{"formula": "AlNiCu", "sg": "P4mm", "xc": "PBEsol", "volume [Å³ per atom]": 11.9}
{"formula": "B2 CuTi", "sg": "#221", "xc": "SevenNet-0 (machine-learned potential)", "volume [Å³ per atom]": 14.6, "experiment": "CuTi (P4/mmm): volume = 14.08 Å³/atom (diffraction)"}
{"formula": "B5N4As", "sg": "#82", "xc": "r2SCAN", "volume [Å³ per atom]": 7.3}
{"formula": "Mg4RbSb3", "sg": "#123", "xc": "r2SCAN", "volume [Å³ per atom]": 31.4}
{"formula": "MgSrBaAs2", "sg": "#8", "xc": "MACE-MPA-0 (machine-learned potential)", "volume [Å³ per atom]": 31.1}
{"formula": "AlIn2N3", "sg": "#164", "case": "-2.4% equibiaxial strain in (0001)", "xc": "SCAN", "volume [Å³ per atom]": 10.7}
{"formula": "SnSrO3", "sg": "#167", "xc": "PBEsol", "volume [Å³ per atom]": 13.2, "experiment": "SnSrO3 (Pnma): volume = 13.07 Å³/atom (diffraction)"}
{"formula": "Ti2Hf2O", "sg": "#123", "case": "uniaxial strain ε = +2% along [110]", "xc": "PBEsol+U", "volume [Å³ per atom]": 16.4}
{"formula": "Pb3La4SiO4", "sg": "#107", "xc": "PBEsol", "volume [Å³ per atom]": 22.6}
{"formula": "orthorhombic Cu2GeSe3", "case": "-1% equibiaxial strain in (001)", "xc": "HSE06", "volume [Å³ per atom]": 21.7, "experiment": "unstrained Cu2GeSe3 (Cc): volume = 21.48 Å³/atom (293 K, diffraction)"}
{"formula": "Ta2VN3", "sg": "P63/mmc", "xc": "PET-MAD-S 1.6 (machine-learned potential)", "volume [Å³ per atom]": 10.1}
{"formula": "Pb3Sc4Ge", "sg": "#8", "xc": "LDA", "volume [Å³ per atom]": 22.0}
{"formula": "α-Mg2C3", "xc": "PBEsol", "volume [Å³ per atom]": 12.5}
{"formula": "Ta3Nb2Bi", "sg": "Cmmm", "xc": "PBEsol", "volume [Å³ per atom]": 18.6}
{"formula": "Cu2MgCa3", "sg": "#123", "case": "-1% equibiaxial strain in (100)", "xc": "HSE06", "volume [Å³ per atom]": 26.1}
{"formula": "AlZr3C", "sg": "#221", "xc": "PBEsol", "volume [Å³ per atom]": 18.0}
{"formula": "Sr5Te2S2Se", "sg": "#12", "xc": "r2SCAN", "volume [Å³ per atom]": 32.1}
{"formula": "GaIn4P5", "sg": "#82", "case": "uniaxial strain ε = -3% along [100]", "xc": "PBEsol", "volume [Å³ per atom]": 24.0}
{"formula": "Mo2PtWS8", "sg": "#187", "xc": "r2SCAN+D3(BJ)", "volume [Å³ per atom]": 18.3}
{"formula": "C2H2O4", "sg": "P21/c", "case": "at 3 GPa", "xc": "HSE06+D3(BJ)", "volume [Å³ per atom]": 8.4, "experiment": "C2H2O4 (P21/c) at ambient pressure: volume = 9.70 Å³/atom (228 K, diffraction)"}
{"formula": "In3AlAs3Sb", "sg": "Pmm2", "xc": "N12-SX", "volume [Å³ per atom]": 28.3}
{"formula": "Bi2LaO4Br", "sg": "#123", "xc": "PBEsol", "volume [Å³ per atom]": 18.0}
{"formula": "PbSrNa2Br6", "sg": "#146", "xc": "PET-OMAD-S (machine-learned potential)", "volume [Å³ per atom]": 32.9}
{"formula": "WMnRuAl", "sg": "F-43m", "xc": "MACE-MPA-0 (machine-learned potential)", "volume [Å³ per atom]": 13.7}